With r2SCAN, we obtain for Ba₂H₆Zn (I4/mmm) an electron band mass of 0.46 m₀. With PBEsol, we obtain for Cl₆CrK₃Na (R-3m) a net magnetic moment μ of 0.36 Bohr magnetons per atom. Calculations on ordered Ta₀.₄Nb₀.₆N (R-3m) (at 5 GPa) with r2SCAN yield a ΔV/V of -1.482 %. With MACE-MPA-0 (machine-learned potential), we obtain for Hf₂N₈Sn₃Zr (P1) (remark: without LO-TO splitting) a maximum zone-center phonon frequency (no LO-TO splitting) of 697 1/cm. With SevenNet-l3i5+D3(BJ) (machine-learned potential), we obtain for rhombohedral MoS₂ (remark: without LO-TO splitting) a maximum zone-center phonon frequency (no LO-TO splitting) of 460 1/cm. When MoS2 (P63/mmc) is measured, the highest zone-centre phonon is 470 cm⁻¹ (300 K, infrared reflectivity). With SevenNet-l3i5 (machine-learned potential), we obtain for GeHfO₄ (P-4m2) an E_form of -2.34 eV/atom. Calculations on CoIn₂ (I4/mmm) with PBE yield a net magnetic moment μ of 0.25 Bohr magnetons per atom. Calculations on ordered Hf₀.₅Ti₀.₅Si (Cmmm) with WC yield an electronic density of states near the Fermi level (within about 0.2 eV) of 0.524 states/eV per atom. With PBEsol, we obtain for As₂CdSrZn (P3m1) (remark: without LO-TO splitting) a maximum zone-center phonon frequency (no LO-TO splitting) of 191 1/cm. Calculations on ε-FeSi (P2₁3) (-4.5% uniaxial strain along [111]) with r2SCAN yield a volume per atom of 10.4 Å^3/atom. Calculations on LiPbSi (P6₃/mmc) (on the lattice of LiPbGe) with PBEsol yield a mean distance to the closest neighbouring atom of 2.942 Å and a mean distance d_avg of the 11 nearest atoms from the Si site of 3.124 Å. With MACE-MPA-0 (machine-learned potential), we obtain for MnCo (Pm-3m) a volume per atom of 11.9 Å^3/atom.